First-principles data

Crystal & Space group & System & Method & Remark & Volume [Å³/atom] & experiment \\
\hline
ruthenium & - & - & SCAN & - & 13.4 & volume = 13.55 Å³/atom (diffraction) \\
SbS & P$\bar{3}$m1 & +0.5% (0001) biaxial strain & LDA & - & 24.0 & - \\
Sc5Ir4Pd & P4/mmm & - & MACE-MPA-0 (machine-learned potential) & - & 17.0 & - \\
PdPbS$_4$ & P2/m & - & LDA & - & 18.5 & - \\
ordered InTe$_{0.5}$Se$_{0.25}$S$_{0.25}$ & R3m & +1.5% (0001) biaxial strain & r2SCAN+D3(BJ) & - & 32.2 & - \\
silane & C2/c & external pressure of 6 GPa & PBEsol+D3 & doubtful: it relaxed to a cell whose proportions differ from the given one's by over 8% & 7.7 & - \\
Rb2K2AuBr2Cl & P2/m & +2.4% biaxial strain in the (001) plane & PBEsol & - & 37.2 & - \\
SrIr$_2$P$_2$ & I4/mmm & - & PET-MAD-S 1.6 (machine-learned potential) & - & 19.1 & - \\
Mo2SnS6 & P-3m1 & - & rev-vdW-DF2 & - & 19.2 & - \\
W$_2$RuPt & P4/mmm & - & r²SCAN & - & 15.0 & - \\
Hg$_5$ZnSe$_5$Te & P3 & +1% (0001) biaxial strain & PBEsol & - & 29.0 & - \\
CoPdO$_3$ & R3 & R3 configuration, 62% heteroatomic pairs & PBEsol & - & 9.7 & - \\
M-niobium pentoxide & - & - & PBEsol & - & 14.1 & volume = 14.29 Å³/atom (diffraction) \\
MnBSi & P2$_1$/m & - & HISS & - & 9.6 & - \\
ordered Cd$_{0.25}$Zn$_{0.5}$Hg$_{0.25}$Te & I$\bar{4}$ & - & PBEsol & - & 31.0 & - \\
Sr2NiO2Br2 & I4/mmm & spins alternating (110) planes & rev-vdW-DF2 & - & 19.6 & - \\
Na$_8$Mo$_2$N$_4$SO$_3$ & P1 & external pressure of 5 GPa & r²SCAN & - & 14.6 & - \\
ZnAu$_2$Ga & P6$_3$/mmc & external pressure of 5 GPa & PBEsol & - & 16.7 & - \\
InB$_2$P$_3$ & P6$_3$/m & - & r2SCAN+rVV10 & - & 19.0 & - \\
Ti$_6$CuGa$_2$ & P$\bar{6}$2m & - & HSE06 & - & 16.0 & - \\
TaWGe$_2$Si$_2$ & C2/m & external pressure of 2.5 GPa & r²SCAN & - & 14.6 & - \\
HfTi$_2$Cr$_2$N$_5$ & R3m & -2.4% (10$\bar{1}$0) biaxial strain & SevenNet-0 (machine-learned potential) & - & 9.6 & - \\
ordered Zr$_{0.5}$Hf$_{0.5}$SeTe & P2/m & under uniaxial strain of +1.5% in the [100] direction & r2SCAN+rVV10 & - & 28.8 & - \\
ordered Mg$_{0.4}$Hg$_{0.6}$S$_{0.8}$Se$_{0.2}$ & Imm2 & - & PBEsol & - & 24.9 & - \\
CuAu-ordered CuInS2 & P-4m2 & +1% uniaxial strain along [110] & PBEsol & - & 20.8 & unstrained CuInS2 (I-42d): volume = 21.04 Å³/atom (diffraction) \\
MoAu5 & P-62m & - & r²SCAN & - & 17.2 & - \\
Ni & Fm-3m & - & ADP (force field) & - & 10.9 & volume = 10.94 Å³/atom (diffraction) \\
CaPb$_3$Ge$_2$O$_8$ & C2 & under uniaxial strain of +1% in the [010] direction & HSE06 & - & 15.6 & - \\
RePd$_5$Pb & P4/mmm & - & PET-OMat-S (machine-learned potential) & - & 17.7 & - \\
NaAlW2O8 & P-3m1 & - & HSE06 & - & 14.3 & - \\
Cu$_5$Fe & Cmmm & - & HSE06 & - & 12.4 & - \\
MgPd$_3$ & Pmmn & - & PET-MAD-S 1.6 (machine-learned potential) & - & 15.3 & - \\